Calculated properties

CaZnBiF (P-6m2), at 6 GPa by r²SCAN => calculated VBM–CBM gap 0.5 eV
beta-PbO2 by SevenNet-l3i5 (machine-learned potential) (remark: without LO-TO splitting) => highest phonon wavenumber at q = 0 (without LO–TO splitting) 560 1/cm [experimental value: highest zone-centre phonon = 653 cm⁻¹ (Raman)]
Sr2ZrNbO6 (P4/mmm) by AM05 (remark: doubtful) => near-Fermi-level density of states (DOS, window half-width ≈ 0.2 eV) 0.214 states/eV per atom
Sc3Al2N5 (R-3m), [1-100]–[0001] shear strain: +4.5% by GGA-PBEsol => calculated Eg (direct) 1.294 eV
8H-SiC, -0.75% (0001) biaxial strain by PBE+D3(BJ) => mh* (harmonic average over directions) 0.735 m₀ [experimental value: SiC (6H, P63mc): hole mass = 1 m_e (p-type, Hall measurements)]
Pb2ZrTiO6 (P4mm), +2.4% (001) biaxial strain by HSE => calculated Eg (direct) 3.175 eV
NbSi3C2Ge2 (P3m1), at the lattice parameters of PbSi3C2Ge2 by vdW-DF-cx => calculated VBM–CBM gap 0.0 eV
pyrite-type MgTe2, -0.75% (111) biaxial strain by GGA-PBE => E_strained − E_unstrained 0.812 meV atom⁻¹, average in-plane stress (tensile positive) -0.583 GPa